{"compound": "wurtzite aluminum nitride", "space_group": "P6₃mc, hexagonal", "system": "-1.2% uniaxial strain along [0001]", "method": "PBE", "average electronic part of the relative permittivity": 4.509, "polarization-averaged long-wavelength refractive index": 2.123, "signed birefringence (nε − nω)": 0.049, "measured": "unstrained AlN (P63mc): electronic permittivity = 4.6, refractive index = 2.15 (at 413.3 nm)"}
{"compound": "trigonal AlGaInP₃", "space_group": "P3m1, trigonal", "system": "-2% biaxial strain in the (0001) plane", "method": "PBEsol", "remark": "doubtful", "average electronic part of the relative permittivity": 9.887, "polarization-averaged long-wavelength refractive index": 3.144}
{"compound": "hexagonal MoWS₄", "space_group": "P6̄m2, hexagonal", "method": "r²SCAN+D3(BJ)", "average electronic part of the relative permittivity": 11.75}
{"compound": "trigonal Ga₂PAs", "space_group": "P3m1, trigonal", "system": "-3% biaxial strain in the (0001) plane", "method": "PBEsol", "remark": "doubtful", "average electronic part of the relative permittivity": 11.30}
{"compound": "cubic gallium arsenide (GaAs)", "space_group": "F4̄3m, cubic", "system": "on the lattice of GaP", "method": "PW91", "remark": "doubtful", "average electronic part of the relative permittivity": 12.20, "polarization-averaged long-wavelength refractive index": 3.493, "measured": "unstrained GaAs (F-43m): refractive index = 3.5; unstrained GaAs (cubic, F-43m): electronic permittivity = 10.9"}
{"compound": "NaCl", "space_group": "Fm-3m", "system": "on the lattice of NaBr", "method": "PBE", "average electronic part of the relative permittivity": 2.341, "polarization-averaged long-wavelength refractive index": 1.530, "signed birefringence (nε − nω)": 0.000, "measured": "unstrained NaCl (NaCl type, Fm-3m): electronic permittivity = 2.3; unstrained NaCl (halite, cubic, Fm-3m): refractive index = 1.544 (at 589 nm)"}
{"compound": "cubic lithium hydride (LiH)", "space_group": "Fm3̄m, cubic", "method": "PBEsol", "average electronic part of the relative permittivity": 4.697, "measured": "electronic permittivity = 3.61"}
{"compound": "PbFCl-type PbFI", "method": "AM05", "average electronic part of the relative permittivity": 5.838, "polarization-averaged long-wavelength refractive index": 2.416}
{"compound": "orthorhombic Zn₅SSe₃Te", "space_group": "Imm2, orthorhombic", "system": "+0.8% biaxial strain in the (001) plane", "method": "PBE", "remark": "doubtful", "average electronic part of the relative permittivity": 7.511, "polarization-averaged long-wavelength refractive index": 2.741}
{"compound": "tetragonal Al₂GaAs₃", "space_group": "I4̄m2, tetragonal", "system": "-2% biaxial strain in the (001) plane", "method": "PBE", "remark": "doubtful", "average electronic part of the relative permittivity": 10.87}
{"compound": "CsBa2AsCl2", "space_group": "P-6m2", "system": "+1.5% uniaxial strain along [11-20]", "method": "PBE", "remark": "doubtful", "average electronic part of the relative permittivity": 4.704}
{"compound": "Sc3InN4", "space_group": "Pm-3m", "system": "-1.6% biaxial strain in the (001) plane", "method": "PBE", "remark": "doubtful", "average electronic part of the relative permittivity": 11.87, "polarization-averaged long-wavelength refractive index": 3.445}
{"compound": "monoclinic Zn₄SSe₂Te", "space_group": "Pm, monoclinic", "method": "PBEsol", "remark": "doubtful", "average electronic part of the relative permittivity": 7.465}
{"compound": "tetragonal LiNaCl₂", "space_group": "P4/mmm, tetragonal", "method": "PBE", "average electronic part of the relative permittivity": 2.667, "polarization-averaged long-wavelength refractive index": 1.633, "signed birefringence (nε − nω)": 0.000}
{"compound": "trigonal Zn₂Cd₂S₃Se", "space_group": "P3m1, trigonal", "method": "PBEsol", "remark": "doubtful", "average electronic part of the relative permittivity": 6.769, "polarization-averaged long-wavelength refractive index": 2.602}
{"compound": "trigonal ZnCdSSe", "space_group": "P3m1, trigonal", "system": "-1% biaxial strain in the (0001) plane", "method": "PBE", "remark": "doubtful", "average electronic part of the relative permittivity": 6.685}
{"compound": "δ-gallium selenide", "space_group": "P6₃mc, hexagonal", "method": "PBE+D3(BJ)", "remark": "doubtful", "average electronic part of the relative permittivity": 7.899, "measured": "GaSe (phase not stated): electronic permittivity = 6.55"}
{"compound": "GeSiO4", "space_group": "C2221", "system": "on the lattice of SnSiO4", "method": "PBE", "average electronic part of the relative permittivity": 2.366, "polarization-averaged long-wavelength refractive index": 1.538}
{"compound": "hexagonal ScTlS₂", "space_group": "P6₃/mmc, hexagonal", "system": "+1% biaxial strain in the (0001) plane", "method": "r2SCAN", "average electronic part of the relative permittivity": 8.093, "polarization-averaged long-wavelength refractive index": 2.845}
{"compound": "B3 aluminum phosphide", "system": "on the lattice of GaP", "method": "PBE", "average electronic part of the relative permittivity": 8.140, "polarization-averaged long-wavelength refractive index": 2.853, "signed birefringence (nε − nω)": 0.000, "measured": "unstrained AlP (zincblende, F-43m): electronic permittivity = 7.6 (300 K), refractive index = 3 (at 500 nm)"}
{"compound": "cubic magnesium oxide (MgO)", "space_group": "F4̄3m, cubic", "method": "PBEsol", "average electronic part of the relative permittivity": 3.058, "polarization-averaged long-wavelength refractive index": 1.749, "signed birefringence (nε − nω)": 0.000, "measured": "MgO (Fm-3m): refractive index = 1.7 (approximate); MgO (rocksalt, Fm-3m): electronic permittivity = 2.95 (single crystal, 295 K, infrared reflectance)"}
{"compound": "KCaCO3F", "space_group": "P-6m2", "system": "-3.6% biaxial strain in the (0001) plane", "method": "PBE+D3", "average electronic part of the relative permittivity": 2.484, "polarization-averaged long-wavelength refractive index": 1.576, "signed birefringence (nε − nω)": -0.134}
{"compound": "3C-silicon carbide", "method": "PBEsol", "average electronic part of the relative permittivity": 7.057, "polarization-averaged long-wavelength refractive index": 2.656, "signed birefringence (nε − nω)": 0.000, "measured": "electronic permittivity = 6.5 (3C), refractive index = 2.6525 (β, at 589 nm); SiC (α (4H or 6H)): size of the birefringence = 0.043 (single crystal, at 589 nm)"}
{"compound": "cubic boron nitride (BN)", "space_group": "F4̄3m, cubic", "method": "PBE", "average electronic part of the relative permittivity": 4.615, "measured": "electronic permittivity = 4.46 (zincblende, 300 K)"}